Calculated properties

DFT-r2SCAN predicts that K4CrAgAs3 (P21/m) has a largest atomic moment of 3.32 μB, a magnetisation of 0.00 T and a lead of parallel spins over the best other order of -140.4 meV per magnetic atom. r2SCAN+rVV10 gives Ca3ZnMn2N4 (P3m1) a largest atomic moment of 3.49 μB, a magnetisation of 0.01 T, a size of the spin polarisation at Fermi level of 58 % and a lead of parallel spins over the best other order of -553 meV per magnetic atom. DFT-r2SCAN gives K2MnVF6 (Fm-3m) a largest atomic moment of 4.19 μB, a magnetisation of 0.16 T and a lead of parallel spins over the best other order of -13 meV per magnetic atom. Experimentally, Ca2FeReO6 (P21/c) has an ordered moment of 4 μB (for Fe, give or take 0.2, in one of two coexisting monoclinic phases, at 2 K, by neutron diffraction, on a powder) and a saturation moment per atom of 0.22 μB (double perovskite, 4.2 K, at 5 T). DFT-r2SCAN gives Ca2FeReO6 (P21/c) a largest atomic moment of 3.74 μB, a magnetisation of 0.00 T and a lead of parallel spins over the best other order of -79 meV per magnetic atom. DFT-PBE gives NiHfTa2O8 (P2) a largest atomic moment of 1.58 μB and a lead of parallel spins over the best other order of -3 meV per magnetic atom. DFT-r2SCAN gives YbNi2H6 (C2/m) (remark: the magnetic order is undecided) a largest atomic moment of 0.30 μB, a magnetisation of 0.00 T, a size of the spin polarisation at Fermi level of 0.0 % and a lead of parallel spins over the best other order of -1 meV per magnetic atom. DFT-PBE predicts that LiMgMn2Te4 (I-4) has a largest atomic moment of 4.06 μB, a magnetisation of 0.41 T, a size of the spin polarisation at Fermi level of 100 % and a lead of parallel spins over the best other order of 7 meV per magnetic atom. r2SCAN+rVV10 predicts that K2OsI6 (P21/c) has a largest atomic moment of 1.31 μB, a magnetisation of 0.00 T and a lead of parallel spins over the best other order of -8 meV per magnetic atom. DFT-PBE predicts that GdAl2Ge2 (P-3m1) has a largest atomic moment of 6.91 μB, a magnetisation of 0.76 T, a size of the spin polarisation at Fermi level of 28 % and a lead of parallel spins over the best other order of 2 meV per magnetic atom. DFT-r2SCAN gives CePO4 (I41/a) (remark: the magnetic order is undecided) a largest atomic moment of 0.96 μB, a magnetisation of 0.16 T and a lead of parallel spins over the best other order of 1 meV per magnetic atom. In experiments on CaCr2O4 (Pnma), the ordered moment is 2.88 μB (for Cr, 1.5 K, neutron powder diffraction). r2SCAN+rVV10 predicts that spinel calcium chromite has a largest atomic moment of 2.45 μB, a magnetisation of 0.00 T and a lead of parallel spins over the best other order of -2 meV per magnetic atom. DFT-r2SCAN gives Sr7Co2O10 (Imm2) (remark: the magnetic order is undecided) a largest atomic moment of 2.16 μB, a magnetisation of 0.20 T, a size of the spin polarisation at Fermi level of 65 % and a lead of parallel spins over the best other order of 0.0 meV per magnetic atom. DFT-r2SCAN predicts that Fe8Ir3Al (Imm2) has a largest atomic moment of 3.12 μB, a magnetisation of 1.89 T, a size of the spin polarisation at Fermi level of 23 % and a lead of parallel spins over the best other order of 66.9 meV per magnetic atom. DFT-r2SCAN predicts that GdV2B6 (P6/mmm) has a largest atomic moment of 7.00 μB, a magnetisation of 0.98 T, a size of the spin polarisation at Fermi level of 1 % and a lead of parallel spins over the best other order of 0.0 meV per magnetic atom. DFT-r2SCAN gives AgCo3CrSe5 (Cm) a largest atomic moment of 2.93 μB, a magnetisation of 0.00 T and a lead of parallel spins over the best other order of -107 meV per magnetic atom. r2SCAN+U predicts that Ca4Mn3O7 (R3) has a largest atomic moment of 4.28 μB, a magnetisation of 0.00 T and a lead of parallel spins over the best other order of -13 meV per magnetic atom. r2SCAN+U predicts that Li2Co2(SO4)3 (C2) has a largest atomic moment of 2.56 μB and a lead of parallel spins over the best other order of -3 meV per magnetic atom. DFT-PBE gives NaMnCrS4 (Imma) a largest atomic moment of 3.02 μB, a magnetisation of 0.50 T and a lead of parallel spins over the best other order of 26 meV per magnetic atom. DFT-r2SCAN predicts that NiFe2OsO6 (R3) has a largest atomic moment of 3.70 μB, a magnetisation of 0.00 T, a size of the spin polarisation at Fermi level of 70 % and a lead of parallel spins over the best other order of -65 meV per magnetic atom. DFT-r2SCAN gives Ni2TeI (P4mm) (remark: the magnetic order is undecided) a largest atomic moment of 0.65 μB, a magnetisation of 0.00 T, a size of the spin polarisation at Fermi level of 0.0 % and a lead of parallel spins over the best other order of -3 meV per magnetic atom. DFT-r2SCAN gives Fe3B2 (P4/mbm) a largest atomic moment of 2.68 μB, a magnetisation of 1.90 T and a size of the spin polarisation at Fermi level of 32 %. DFT-r2SCAN gives Sr2Os2O7 (Fd-3m) a largest atomic moment of 1.11 μB, a magnetisation of 0.00 T and a lead of parallel spins over the best other order of -220 meV per magnetic atom. r2SCAN+U gives LiMnMo2O8 (C2/m) a largest atomic moment of 3.36 μB, a magnetisation of 0.00 T and a lead of parallel spins over the best other order of -2 meV per magnetic atom. r2SCAN+U gives NiMn2F6 (P42/mnm) a largest atomic moment of 4.25 μB, a magnetisation of 0.00 T and a lead of parallel spins over the best other order of -25 meV per magnetic atom. r2SCAN+U predicts that NiMnF4 (P21/c) has a largest atomic moment of 4.25 μB, a magnetisation of 0.53 T and a lead of parallel spins over the best other order of -17 meV per magnetic atom. r2SCAN+rVV10 predicts that RbAgUSe3 (Cmcm) has a largest atomic moment of 2.00 μB, a magnetisation of 0.00 T and a lead of parallel spins over the best other order of -5 meV per magnetic atom. DFT-r2SCAN gives TaCoNi2 (Amm2) a largest atomic moment of 0.67 μB, a magnetisation of 0.00 T, a size of the spin polarisation at Fermi level of 0.0 % and a lead of parallel spins over the best other order of -7 meV per magnetic atom. DFT-r2SCAN predicts that NaCo4Se4 (Cmmm) has a largest atomic moment of 2.11 μB, a magnetisation of 0.00 T, a size of the spin polarisation at Fermi level of 0.0 % and a lead of parallel spins over the best other order of -18 meV per magnetic atom. DFT-r2SCAN gives K4MgFeSe4 (I222) a largest atomic moment of 3.36 μB, a magnetisation of 0.00 T and a lead of parallel spins over the best other order of -1 meV per magnetic atom. r2SCAN+U predicts that Co2(PO4)(OH) (cobalt hydroxide phosphate) (Cc) has a largest atomic moment of 2.61 μB, a magnetisation of 0.00 T and a lead of parallel spins over the best other order of -13 meV per magnetic atom. r2SCAN+U predicts that MnSbOF5 (P1) has a largest atomic moment of 4.09 μB, a magnetisation of 0.00 T and a lead of parallel spins over the best other order of -7 meV per magnetic atom. DFT-PBE predicts that Na3FeF6 (trisodium hexafluoroferrate) (P21/c) has a largest atomic moment of 3.92 μB, a magnetisation of 0.00 T and a lead of parallel spins over the best other order of -1 meV per magnetic atom.